r2SCAN+U gives triclinic CuO14S2Te2Y2 (space group No. 2) (remark: without scattering by spins) a lattice thermal conductivity along a at 300 K by the Boltzmann equation in r2SCAN+U of 2.76 W/(m K), a lattice thermal conductivity along b at 300 K by the Boltzmann equation in r2SCAN+U of 1.79 W/(m K), a lattice thermal conductivity along c at 300 K by the Boltzmann equation in r2SCAN+U of 2.07 W/(m K), a lattice thermal conductivity in its best direction at 300 K by the Boltzmann equation in r2SCAN+U of 2.86 W/(m K) and a mean lattice thermal conductivity with one isotope of each element at 300 K by the Boltzmann equation in r2SCAN+U of 2.32 W/(m K). r2SCAN+U gives Cu2V2O7 (space group P-1) (remark: without scattering by spins) a lattice thermal conductivity along a at 300 K by the Boltzmann equation in r2SCAN+U of 3.25 W/(m K), a lattice thermal conductivity along b at 300 K by the Boltzmann equation in r2SCAN+U of 2.23 W/(m K), a lattice thermal conductivity along c at 300 K by the Boltzmann equation in r2SCAN+U of 2.59 W/(m K), a lattice thermal conductivity in its best direction at 300 K by the Boltzmann equation in r2SCAN+U of 3.74 W/(m K) and a mean lattice thermal conductivity with one isotope of each element at 300 K by the Boltzmann equation in r2SCAN+U of 2.78 W/(m K). r2SCAN+U predicts that hexagonal BO3W (space group No. 182) (remark: without scattering by spins) has a lattice thermal conductivity along a at 300 K by the Boltzmann equation in r2SCAN+U of 27.15 W/(m K), a lattice thermal conductivity along b at 300 K by the Boltzmann equation in r2SCAN+U of 27.15 W/(m K), a lattice thermal conductivity along c at 300 K by the Boltzmann equation in r2SCAN+U of 29.18 W/(m K), a lattice thermal conductivity in its best direction at 300 K by the Boltzmann equation in r2SCAN+U of 29.18 W/(m K) and a mean lattice thermal conductivity with one isotope of each element at 300 K by the Boltzmann equation in r2SCAN+U of 28.56 W/(m K). r2SCAN+U gives triclinic O8SnV3 (space group No. 1) (remark: without scattering by spins) a lattice thermal conductivity along a at 300 K by the Boltzmann equation in r2SCAN+U of 10.71 W/(m K), a lattice thermal conductivity along b at 300 K by the Boltzmann equation in r2SCAN+U of 11.25 W/(m K), a lattice thermal conductivity along c at 300 K by the Boltzmann equation in r2SCAN+U of 8.47 W/(m K), a lattice thermal conductivity in its best direction at 300 K by the Boltzmann equation in r2SCAN+U of 11.32 W/(m K) and a mean lattice thermal conductivity with one isotope of each element at 300 K by the Boltzmann equation in r2SCAN+U of 10.25 W/(m K). r2SCAN+U predicts that tetragonal MgNi2O4 (space group No. 141) (remark: without scattering by spins) has a lattice thermal conductivity along a at 300 K by the Boltzmann equation in r2SCAN+U of 24.12 W/(m K), a lattice thermal conductivity along b at 300 K by the Boltzmann equation in r2SCAN+U of 24.12 W/(m K), a lattice thermal conductivity along c at 300 K by the Boltzmann equation in r2SCAN+U of 18.67 W/(m K), a lattice thermal conductivity in its best direction at 300 K by the Boltzmann equation in r2SCAN+U of 24.12 W/(m K) and a mean lattice thermal conductivity with one isotope of each element at 300 K by the Boltzmann equation in r2SCAN+U of 22.73 W/(m K). r2SCAN+U predicts that monoclinic O6SrW2 (space group No. 12) (remark: without scattering by spins) has a lattice thermal conductivity along a at 300 K by the Boltzmann equation in r2SCAN+U of 5.19 W/(m K), a lattice thermal conductivity along b at 300 K by the Boltzmann equation in r2SCAN+U of 5.80 W/(m K), a lattice thermal conductivity along c at 300 K by the Boltzmann equation in r2SCAN+U of 3.06 W/(m K), a lattice thermal conductivity in its best direction at 300 K by the Boltzmann equation in r2SCAN+U of 5.80 W/(m K) and a mean lattice thermal conductivity with one isotope of each element at 300 K by the Boltzmann equation in r2SCAN+U of 4.71 W/(m K). r2SCAN+U predicts that K5Cu3O4 (space group P21) has a lattice thermal conductivity along a at 300 K by the Boltzmann equation in r2SCAN+U of 0.77 W/(m K), a lattice thermal conductivity along b at 300 K by the Boltzmann equation in r2SCAN+U of 0.61 W/(m K), a lattice thermal conductivity along c at 300 K by the Boltzmann equation in r2SCAN+U of 0.71 W/(m K), a lattice thermal conductivity in its best direction at 300 K by the Boltzmann equation in r2SCAN+U of 0.77 W/(m K), a free path beyond which half of the heat is carried at 300 K by the Boltzmann equation in r2SCAN+U of 7.0 nm and a mean lattice thermal conductivity with one isotope of each element at 300 K by the Boltzmann equation in r2SCAN+U of 0.69 W/(m K). r2SCAN+U predicts that monoclinic CoKMn2O6 (space group No. 12) (remark: without scattering by spins) has a lattice thermal conductivity along a at 300 K by the Boltzmann equation in r2SCAN+U of 33.11 W/(m K), a lattice thermal conductivity along b at 300 K by the Boltzmann equation in r2SCAN+U of 31.09 W/(m K), a lattice thermal conductivity along c at 300 K by the Boltzmann equation in r2SCAN+U of 4.03 W/(m K), a lattice thermal conductivity in its best direction at 300 K by the Boltzmann equation in r2SCAN+U of 33.11 W/(m K) and a mean lattice thermal conductivity with one isotope of each element at 300 K by the Boltzmann equation in r2SCAN+U of 22.03 W/(m K). r2SCAN+U gives NaCoO2 (space group P63mc) a lattice thermal conductivity along a at 300 K by the Boltzmann equation in r2SCAN+U of 48.58 W/(m K), a lattice thermal conductivity along b at 300 K by the Boltzmann equation in r2SCAN+U of 48.58 W/(m K), a lattice thermal conductivity along c at 300 K by the Boltzmann equation in r2SCAN+U of 10.70 W/(m K), a lattice thermal conductivity in its best direction at 300 K by the Boltzmann equation in r2SCAN+U of 48.58 W/(m K), a free path beyond which half of the heat is carried at 300 K by the Boltzmann equation in r2SCAN+U of 34.5 nm and a mean lattice thermal conductivity with one isotope of each element at 300 K by the Boltzmann equation in r2SCAN+U of 35.99 W/(m K). In experiments on NaCoO2 (R-3m), the thermal conductivity is 37 W/(m K) (in the basal plane, 300 K). r2SCAN+U predicts that monoclinic Cu2NiO2 (space group No. 15) (remark: without scattering by spins) has a lattice thermal conductivity along a at 300 K by the Boltzmann equation in r2SCAN+U of 4.56 W/(m K), a lattice thermal conductivity along b at 300 K by the Boltzmann equation in r2SCAN+U of 3.23 W/(m K), a lattice thermal conductivity along c at 300 K by the Boltzmann equation in r2SCAN+U of 6.73 W/(m K), a lattice thermal conductivity in its best direction at 300 K by the Boltzmann equation in r2SCAN+U of 8.73 W/(m K) and a mean lattice thermal conductivity with one isotope of each element at 300 K by the Boltzmann equation in r2SCAN+U of 5.57 W/(m K). r2SCAN+U gives orthorhombic FeNaO4Pt (space group No. 26) (remark: without scattering by spins) a lattice thermal conductivity along a at 300 K by the Boltzmann equation in r2SCAN+U of 23.45 W/(m K), a lattice thermal conductivity along b at 300 K by the Boltzmann equation in r2SCAN+U of 6.90 W/(m K), a lattice thermal conductivity along c at 300 K by the Boltzmann equation in r2SCAN+U of 5.97 W/(m K), a lattice thermal conductivity in its best direction at 300 K by the Boltzmann equation in r2SCAN+U of 23.45 W/(m K) and a mean lattice thermal conductivity with one isotope of each element at 300 K by the Boltzmann equation in r2SCAN+U of 12.16 W/(m K). r2SCAN+U gives orthorhombic Ba4Cu2O9Sc2 (space group No. 69) (remark: without scattering by spins) a lattice thermal conductivity along a at 300 K by the Boltzmann equation in r2SCAN+U of 3.42 W/(m K), a lattice thermal conductivity along b at 300 K by the Boltzmann equation in r2SCAN+U of 3.45 W/(m K), a lattice thermal conductivity along c at 300 K by the Boltzmann equation in r2SCAN+U of 2.84 W/(m K), a lattice thermal conductivity in its best direction at 300 K by the Boltzmann equation in r2SCAN+U of 3.45 W/(m K) and a mean lattice thermal conductivity with one isotope of each element at 300 K by the Boltzmann equation in r2SCAN+U of 3.24 W/(m K). r2SCAN+U gives orthorhombic BMoO3 (space group No. 63) (remark: without scattering by spins) a lattice thermal conductivity along a at 300 K by the Boltzmann equation in r2SCAN+U of 32.39 W/(m K), a lattice thermal conductivity along b at 300 K by the Boltzmann equation in r2SCAN+U of 27.82 W/(m K), a lattice thermal conductivity along c at 300 K by the Boltzmann equation in r2SCAN+U of 32.27 W/(m K), a lattice thermal conductivity in its best direction at 300 K by the Boltzmann equation in r2SCAN+U of 32.39 W/(m K) and a mean lattice thermal conductivity with one isotope of each element at 300 K by the Boltzmann equation in r2SCAN+U of 33.00 W/(m K). r2SCAN+U+rVV10 predicts that monoclinic F4V (space group No. 14) (remark: without scattering by spins) has a lattice thermal conductivity along a at 300 K by the Boltzmann equation in r2SCAN+U of 1.64 W/(m K), a lattice thermal conductivity along b at 300 K by the Boltzmann equation in r2SCAN+U of 2.73 W/(m K), a lattice thermal conductivity along c at 300 K by the Boltzmann equation in r2SCAN+U of 4.02 W/(m K), a mean lattice thermal conductivity with one isotope of each element at 300 K by the Boltzmann equation in r2SCAN+U of 2.62 W/(m K) and a lattice thermal conductivity in r2SCAN+U with dispersion forces at 300 K in the best direction of 4.0 W/(m K). r2SCAN+U predicts that monoclinic CoFe3O16P4 (space group No. 6) (remark: without scattering by spins) has a lattice thermal conductivity along a at 300 K by the Boltzmann equation in r2SCAN+U of 6.88 W/(m K), a lattice thermal conductivity along b at 300 K by the Boltzmann equation in r2SCAN+U of 6.77 W/(m K), a lattice thermal conductivity along c at 300 K by the Boltzmann equation in r2SCAN+U of 6.86 W/(m K), a lattice thermal conductivity in its best direction at 300 K by the Boltzmann equation in r2SCAN+U of 6.92 W/(m K) and a mean lattice thermal conductivity with one isotope of each element at 300 K by the Boltzmann equation in r2SCAN+U of 6.84 W/(m K). r2SCAN+U predicts that monoclinic FO2W (space group No. 15) (remark: without scattering by spins) has a lattice thermal conductivity along a at 300 K by the Boltzmann equation in r2SCAN+U of 10.90 W/(m K), a lattice thermal conductivity along b at 300 K by the Boltzmann equation in r2SCAN+U of 12.57 W/(m K), a lattice thermal conductivity along c at 300 K by the Boltzmann equation in r2SCAN+U of 12.89 W/(m K), a lattice thermal conductivity in its best direction at 300 K by the Boltzmann equation in r2SCAN+U of 12.89 W/(m K) and a mean lattice thermal conductivity with one isotope of each element at 300 K by the Boltzmann equation in r2SCAN+U of 11.88 W/(m K).